First-principles data

PBEsol run on Ni₂Pt₄CoFe (#47), (2+2) SL finished: theoretical energy band gap = 0.00 eV
PBE+D3(BJ) run on YCl, sheet, two layers, parallel, Cl over Y finished: unit-cell edge length a = 3.676 Å, avg. NN distance rNN = 2.759 Å, separation of the outermost nuclei along the surface normal = 15.72 Å, center-to-center interlayer distance = 9.360 Å
PBEsol run on Mg2TeSe (P4/mmm), 3 + 3 superlattice finished: volume = 23.5 Å³ per atom
LDA run on tetragonal tungsten disilicide finished: single-crystal elastic constant C33 = 576.3 GPa, single-crystal elastic constant C44 = 215.4 GPa, Poisson's ratio (Hill) = 0.166, longitudinal sound speed in the polycrystalline material = 7.123 km s⁻¹, polycrystalline shear wave velocity = 4.506 km s⁻¹, θD from the mean sound velocity = 625.4 K; vs experimental value: C33 552.3 GPa, C44 211.6 GPa, Poisson's ratio 0.15 (single crystal, ultrasonic pulse echo at room temperature), Debye temperature 715 K
r²SCAN+rVV10 run on rhodium (Rh) finished: N(E) within ~0.4 eV of EF = 1.298 states/eV per atom, Drude plasma energy ħω_p averaged over directions = 10.33 eV, direction-averaged ρλ = 3.235 10⁻¹⁶ Ω m²; vs experimental value: plasma energy 4.16 eV (from infrared Drude fit, optical); Rh (Fm-3m): product of resistivity and mean free path 4.5 10⁻¹⁶ Ω m² (film, by Fuchs' model, Fuchs-Sondheimer fit of resistivity against thickness)
rev-vdW-DF2 run on PdBrCl (#9), (1+1) SL finished: Br–neighbour distance averaged over the 2 closest atoms = 2.444 Å, Cl–neighbour distance averaged over the 2 closest atoms = 2.347 Å
PET-MAD-S 1.6 (machine-learned potential) run on ordered AlSb₀.₂₅As₀.₇₅ (#156) finished: θD from the mean sound velocity = 345.8 K
LDA run on ordered AlSb₀.₅As₀.₅ (#115), (1+1) SL finished: electron effective mass = 0.16 m0
PBE run on NiYC₂ (#38) finished: E_f = -0.41 eV/atom
PBEsol run on anti-CdI2-type silver subfluoride finished: N(E) within ~0.4 eV of EF = 0.125 states/eV per atom
LDA run on carbon (C), two-dimensional structure (remark: doubtful) finished: WF = 4.48 eV
PET-OMat-S+D3(BJ) (machine-learned potential) run on Ba₆PNBi₂ (#164), (1+1) SL finished: E_f = -0.82 eV/atom
LAK run on ordered GeS₀.₅Se₀.₅ (#8) (remark: doubtful) finished: electron effective mass = 0.27 m0
HSE06 run on GeSb₂Se₄, two-dimensional structure finished: theoretical energy band gap = 0.29 eV
LDA run on WSiGe (Cmme), 2 + 2 superlattice finished: crystallographic density Dx = 11.35 g/cm³, avg. NN distance rNN = 2.595 Å, unit-cell edge length a = 4.579 Å, length of lattice vector b = 7.946 Å, lattice parameter c = 9.155 Å, Si–neighbour distance averaged over the 10 closest atoms = 2.636 Å
PET-OMat-S (machine-learned potential) run on ordered Cd₀.₂₅Hg₀.₂₅Zn₀.₅Se₀.₅Te₀.₅ (#7), (2+2) SL finished: volume = 29.9 Å³ per atom
PET-OMat-S (machine-learned potential) run on Na6BiP (P-3m1), 2 + 2 superlattice finished: volume = 27.9 Å³ per atom
PET-MAD-S 1.6 (machine-learned potential) run on Mg4S2SeTe (Pm) finished: K0 = 49 GPa
PBEsol run on Ni₆MoSn (#25), (1+1) SL finished: E_f = -0.14 eV/atom
MS2 run on gallium(II) sulfide (GaS), two-dimensional structure, 180°-twisted bilayer, S-on-Ga stacking finished: theoretical energy band gap = 2.27 eV
LDA run on ordered TlAl₀.₅Ga₀.₅SeTe (#160), (1+1) SL (remark: doubtful: it includes the strain energy of another functional's geometry) finished: E_f = -0.22 eV/atom
HSEsol run on PbSb₂Te₄, two-dimensional structure, 180°-twisted bilayer, Te-on-Sb stacking finished: theoretical minimum direct band gap = 0.677 eV
PBE+D3(BJ) run on silver indium sulfide (AgInS₂) (#115) (remark: doubtful: it includes the strain energy of another functional's geometry) finished: E_f = -0.46 eV/atom
PBEsol run on ZnHgCdS₃ (#156) finished: electron effective mass = 0.07 m0